First-principles data

dicesium telluride (space group Fm-3m) was studied in DFT (LDA), where its bulk modulus B_0 equals 13 GPa.
Within PBE+D3(BJ), ordered SnS0.5Se1.5 (space group P-3m1) (+1% biaxial strain parallel to (0001), zero out-of-plane strain) is found to have an effective mass of electrons of 0.29 m_0.
TiVO4 (space group I-4m2) (+1.2% biaxial strain in the (001) plane) was studied in DFT-PBE, where its net spin moment equals 0.2 μB/atom.
Within SCAN, HfNb3O8 (space group C2/m) (lattice parameters set to HfV3O8 values) is found to have a DOS near E_F (about ±0.4 eV) of 0.501 states/eV per atom.
A sheet of PtSSe was studied in DFT-r2SCAN (remark: doubtful), where its ionization energy equals 6.6 eV.
Within DFT-PBE, MgSiSb2 (space group Pna2_1) is found to have a calculated direct gap E_g,dir of 0.882 eV.
Hf4AlN3 (space group P6_3/mmc) ((0001) plane strained biaxially by +1.5%) was studied in DFT-PBE, where its calculated E_g equals 0.0 eV.
Co8Sb3As (space group P4mm) (spins ferromagnetic) was studied in DFT-PBEsol (remark: doubtful), where its net spin moment equals 0.7 μB/atom.
CuAu-ordered InGaSb2 (space group P-4m2) (+2% biaxial strain in the (001) plane) was studied in DFT (LDA), where its volume per atom equals 31 Å³/atom.
MoVS2Se2 (space group P-6m2) was studied in PBE+D3(BJ), where its volume per atom equals 18 Å³/atom.
Within SevenNet-0 (machine-learned potential), ordered HfGe0.5Si0.5O4 (space group I-4m2) is found to have a volume per atom of 11 Å³/atom.
Within PET-OMat-S (machine-learned potential), antiperovskite Co3GaN is found to have a polycrystalline longitudinal elastic wave velocity v_l of 6.038 km s⁻¹, a S-wave velocity of the polycrystalline material of 3.200 km s⁻¹ and a Debye temperature from elastic constants of 485.6 K.
Within MACE-MPA-0 (machine-learned potential), Cu (space group Fm-3m) (at 6 GPa) is found to have a volume per atom of 12 Å³/atom. Experimentally, Cu (Fm-3m) at ambient pressure has a volume of 11.81 Å³/atom (diffraction).
Within DFT-PBE, GeHf2O6 (space group C222) ((100) plane strained biaxially by +2%) is found to have a volume per atom of 23 Å³/atom.
Within GLLB-SC, SnZnO2 (space group Aem2) is found to have an effective mass of electrons of 0.56 m_0.
Within PET-MAD-S 1.6 (machine-learned potential), Ti5SiN8 (space group F-43m) ((001) plane strained biaxially by +1%) is found to have a volume per atom of 11 Å³/atom.